DFT results

r2SCAN gives ThAsTe (P4/nmm) an a-axis lattice constant of 4.329 Å, a lattice parameter c of 8.859 Å, a theoretical density of 8.693 g cm⁻³, an average nearest-neighbor distance of 3.118 Å and an average distance from As to its 8 nearest neighbors of 3.051 Å.
PBE gives substitutional antimony on the germanium site (Sb_Ge) in cubic GeOsV6 (No. 200) (1/4 substitution) an a-axis lattice constant of 4.796 Å, a ⟨d_NN⟩ (dopant site, 12-fold coordination) of 2.747 Å and a change in cell volume per atom of 1.417 %.
PBEsol gives substitutional carbon on the nitrogen site (C_N) (next to 2 Al) in monoclinic Al2In2N3P (No. 8) (1/12 substitution) an a-axis lattice constant of 12.89 Å, a lattice parameter b of 3.422 Å, a lattice parameter c of 6.101 Å, a ⟨d_NN⟩ (dopant site, 2-fold coordination) of 1.955 Å and a change in cell volume per atom of 0.446 %.
rev-vdW-DF2 gives ZrPtS2Se2 (P3m1) an a-axis lattice constant of 3.676 Å and a lattice parameter c of 11.16 Å.
r2SCAN predicts that substitutional mercury on the aluminum site (Hg_Al) (site 1 of 2) in rhombohedral Al2InS6Sc (No. 146) (1/8 substitution) has an a-axis lattice constant of 6.339 Å, a lattice parameter c of 17.08 Å, a ⟨d_NN⟩ (dopant site, 6-fold coordination) of 2.930 Å and a change in cell volume per atom of 2.057 %.
PBE predicts that substitutional silicon on the nitrogen site (Si_N) (next to 6 Sc) in tetragonal GaN4Sc3 (No. 123) (12.5% Si-doped) has an a-axis lattice constant of 3.386 Å, a lattice parameter c of 8.853 Å, a ⟨d_NN⟩ (dopant site, 6-fold coordination) of 2.448 Å and a change in cell volume per atom of 13.95 %.
PBEsol predicts that a 2D form of INTi has an a-axis lattice constant of 3.489 Å, a lattice parameter b of 3.939 Å and a geometric thickness (center to center of the outermost atoms) of 5.726 Å.
r2SCAN predicts that hexagonal N5Nb4Ta (No. 187) has an a-axis lattice constant of 2.949 Å and a lattice parameter c of 14.39 Å.
rVV10 gives substitutional arsenic on the tellurium site (As_Te) (site 3 of 4) in hexagonal Te8Ti3W (No. 187) (1/32 substitution) an a-axis lattice constant of 3.756 Å, a lattice parameter c of 27.74 Å, a ⟨d_NN⟩ (dopant site, 3-fold coordination) of 2.585 Å and a change in cell volume per atom of 1.017 %.
r2SCAN predicts that a sheet of Hf3S2Se2Te2 has an a-axis lattice constant of 3.789 Å, a lattice parameter b of 19.66 Å and a geometric thickness (center to center of the outermost atoms) of 3.764 Å.
PBE gives orthorhombic Si2TaTi (No. 71) (with +1% equibiaxial strain parallel to (010) in the ordered crystal's frame) an a-axis lattice constant of 3.607 Å, a lattice parameter b of 4.503 Å and a lattice parameter c of 7.595 Å.
r2SCAN predicts that Hf substituting for Ta in TaNbN2 (P-6m2) (1 in 9) has an a-axis lattice constant of 2.970 Å, a lattice parameter c of 5.589 Å, a ⟨d_NN⟩ (dopant site, 6-fold coordination) of 2.242 Å and a change in cell volume per atom of 0.459 %.
PBE gives monoclinic C4Hf2TiW (No. 12) an a-axis lattice constant of 10.55 Å, a lattice parameter b of 3.176 Å, a lattice parameter c of 5.499 Å, a theoretical density of 11.65 g cm⁻³, an average nearest-neighbor distance of 2.218 Å and a β angle of the conventional unit cell of 100.2 degrees.
r2SCAN predicts that substitutional zirconium on the titanium site (Zr_Ti) in tetragonal Ru2TaTi (No. 123) (1/8 substitution) has an a-axis lattice constant of 3.120 Å, a lattice parameter c of 6.274 Å, a ⟨d_NN⟩ (dopant site, 8-fold coordination) of 2.728 Å and a change in cell volume per atom of 1.248 %.
r2SCAN gives O substituting for N (site 6 of 8) in SnSi5N8 (Pm) (1 in 16) an a-axis lattice constant of 7.725 Å, a lattice parameter b of 2.954 Å, a lattice parameter c of 7.772 Å, a mean dopant–nearest-neighbour distance of 1.651 Å and a change in cell volume per atom of -0.841 %.
PBE gives orthorhombic BiIS (No. 62) an a-axis lattice constant of 8.848 Å, a lattice parameter b of 4.196 Å and a lattice parameter c of 11.36 Å. When BiIS (Pnma) is measured, a = 8.513, b = 4.176, c = 10.262 Å (powder X-ray diffraction, on the paper's own axes).